How well do first-principles methods describe Cu(NH3)2Br (C2/c)?

Volume. Calculations give 10.86 Å³/atom with r²SCAN+rVV10. Experiment gives 11.30 Å³/atom (100 K, diffraction).